Simulation summary

compound & functional & volume [A^3/atom] & experiment \\
\hline
zincblende aluminium arsenide & GFN1-xTB (tight binding) & 22 & volume 22.67 Å³/atom (diffraction) \\